{"compound": "BiSeI", "space_group": "P21/m", "system": "+1% biaxial strain in the (100) plane, other dimensions held", "method": "HSE06+D3(BJ)", "calculated E_gap [eV]": 1.87, "measured": "unstrained BiSeI (SbSI type, Pnma): band gap 1.32 eV"}
{"compound": "trigonal sodium hexafluoroiridate(IV)", "space_group": "P-31m, trigonal", "method": "HISS", "mean atomic volume [Å3/atom]": 13.4}
{"compound": "SrAuSeF", "space_group": "P4/nmm", "method": "PBEsol", "remark": "doubtful: the gap is so narrow that the bands may be inverted", "reciprocal of the direction-averaged inverse hole effective mass [m₀]": 0.303}
{"compound": "tetragonal Nb2MoAl", "space_group": "P42/mmc, tetragonal", "method": "MS1", "mean atomic volume [Å3/atom]": 16.7}
{"compound": "CuPtO3", "space_group": "Cmmm", "method": "TPSS", "remark": "doubtful: it includes the strain energy of another functional's geometry", "ΔHf [eV atom⁻¹]": -0.50}
{"compound": "monoclinic ordered LiSn0.5Ge0.5S2", "space_group": "Cm, monoclinic", "method": "LDA", "remark": "doubtful", "reciprocal of the direction-averaged inverse hole effective mass [m₀]": 0.499}
{"compound": "orthorhombic carbon dioxide", "space_group": "Pbcn, orthorhombic", "system": "at 1 GPa", "method": "r2SCAN+D3(BJ)", "calculated minimum direct band gap [eV]": 7.287}
{"compound": "orthorhombic Y4GeBiSe2", "space_group": "Imma, orthorhombic", "system": "at 1 GPa", "method": "PET-OMat-S (machine-learned potential)", "mean atomic volume [Å3/atom]": 26.2}
{"compound": "In2Al2Se3Te", "space_group": "Pm", "method": "HSE06+D3(BJ)", "calculated minimum direct band gap [eV]": 1.550}
{"compound": "D019 Fe3Ge", "method": "LDA", "net magnetic moment μ [μ_B/atom]": 1.42, "measured": "saturation moment per atom 1.65 μB (ε (hexagonal))"}
{"compound": "NiAs-type beryllium telluride", "system": "at 20 GPa", "method": "PBEsol", "electronic density of states near the Fermi level (within about 0.2 eV) [states/eV per atom]": 0.157, "⟨vF⟩ [10⁵ m/s]": 7.122}
{"compound": "ZnMgSe2", "space_group": "Cm", "system": "Cm order", "method": "PET-OMAD-S (machine-learned potential)", "GH [GPa]": 18.39, "Hill-averaged Young's modulus [GPa]": 49.48, "highest Γ-point phonon frequency of the simulation cell [cm-1]": 320.2, "total energy with respect to the Pmc21-ordered phase [meV per atom]": 2.880, "Poisson's ratio (Hill)": 0.345, "longitudinal sound velocity vl (polycrystalline) [km s⁻¹]": 4.281}
{"compound": "hexagonal YbPt3B2", "space_group": "P6/mmm, hexagonal", "method": "PBEsol", "single-crystal elastic constant C44 [GPa]": 98.20, "Poisson's ratio (Hill)": 0.283, "longitudinal sound velocity vl (polycrystalline) [km s⁻¹]": 4.803, "vt (polycrystal) [km s⁻¹]": 2.640, "elastic-constant Debye temperature TD [K]": 367.6}
{"compound": "cubic CrFe3Te4", "space_group": "P-43m, cubic", "system": "(001) biaxial strain, ε = -2%", "method": "r2SCAN", "remark": "doubtful", "mean atomic volume [Å3/atom]": 24.8}
{"compound": "monoclinic C6H7N3O3", "space_group": "P21/c, monoclinic", "system": "under biaxial strain of +1.6% in the (001) plane, other dimensions fixed", "method": "HSE06+D3(BJ)", "calculated E_gap [eV]": 4.20}
{"compound": "MoPd4Ag", "space_group": "Pmmm", "system": "+2.4% biaxial strain in the (010) plane, other dimensions held", "method": "r2SCAN", "mean nearest-neighbour distance [angstrom]": 2.721, "shortest Mo–neighbor distance in the first coordination shell [angstrom]": 2.705, "longest Mo–X distance (X = first-shell neighbor) [angstrom]": 2.831}
{"compound": "scheelite-type KTcO4", "space_group": "I41/a", "method": "rSCAN", "calculated minimum direct band gap [eV]": 3.719}
{"compound": "Zr3O", "space_group": "R32", "method": "MACE-MPA-0 (machine-learned potential)", "ΔHf [eV atom⁻¹]": -1.44}
{"compound": "Mg6MnAs2", "space_group": "P-62m", "system": "-1.5% uniaxial strain along [0001]", "method": "PBEsol", "mean atomic volume [Å3/atom]": 19.6}
{"compound": "rhombohedral ScSb3Se6", "space_group": "R-3m, rhombohedral", "method": "r2SCAN+rVV10", "ΔHf [eV atom⁻¹]": -0.68}
{"compound": "monoclinic Ag3Rh3Cu6Al4", "space_group": "Cm, monoclinic", "method": "MACE-MPA-0 (machine-learned potential)", "GH [GPa]": 29.93, "Hill-averaged Young's modulus [GPa]": 83.27, "Poisson's ratio (Hill)": 0.391, "longitudinal sound velocity vl (polycrystalline) [km s⁻¹]": 4.503, "vt (polycrystal) [km s⁻¹]": 1.904, "elastic-constant Debye temperature TD [K]": 265.3}
{"compound": "Au7Si", "space_group": "Fm-3m", "method": "PBEsol", "ΔHf [eV atom⁻¹]": 0.06}
{"compound": "monoclinic Zn2HgSe2Te", "space_group": "Cm, monoclinic", "method": "PET-MAD-S 1.6 (machine-learned potential)", "ΔHf [eV atom⁻¹]": -0.58}
{"compound": "orthorhombic ZrMo5", "space_group": "Cmmm, orthorhombic", "method": "PBEsol", "bulk modulus [GPa]": 238}
{"compound": "hexagonal HfNbCS", "space_group": "P-6m2, hexagonal", "method": "PBEsol+DMFT", "maximum long-time d-shell magnetic moment in the paramagnetic phase [μ_B]": 0.066, "highest instantaneous on-site magnetic moment of the d electrons [μ_B]": 1.680, "ratio of the quasiparticle effective mass to the band mass": 1.062}
{"compound": "tetragonal ordered CdS0.4Se0.2Te0.4", "space_group": "I4mm, tetragonal", "method": "PBEsol", "electronic density of states near the Fermi level (within about 0.2 eV) [states/eV per atom]": 0.165}
{"compound": "monoclinic GdIn4", "space_group": "P21/m, monoclinic", "method": "r2SCAN", "calculated E_gap [eV]": 0.00}
{"compound": "XA-type Fe2CoSi", "system": "(001) biaxial strain, ε = +1%", "method": "r2SCAN", "net magnetic moment μ [μ_B/atom]": 1.33, "measured": "unstrained Fe2CoSi (F-43m): saturation moment per atom 1.22 μB (polycrystal, 5 K, SQUID magnetometry at 5 T)"}
{"compound": "hexagonal MoAu5", "space_group": "P-62m, hexagonal", "system": "(0001) biaxial strain, ε = +2%", "method": "MACE-MPA-0 (machine-learned potential)", "strain-induced change in total energy [meV per atom]": 7.208, "mean in-plane stress (negative in compression) [GPa]": 3.054}
{"compound": "Fe4CoSe8", "space_group": "C2/m", "method": "PBEsol", "ΔHf [eV atom⁻¹]": -0.35}
{"compound": "rhombohedral LiH3N3C3Se3Cl", "space_group": "R3m, rhombohedral", "method": "HSE06+D3", "calculated E_gap [eV]": 1.99}
{"compound": "monoclinic Sr4CrFeO6", "space_group": "C2/m, monoclinic", "method": "vdW-DF2", "net magnetic moment μ [μ_B/atom]": 0.17}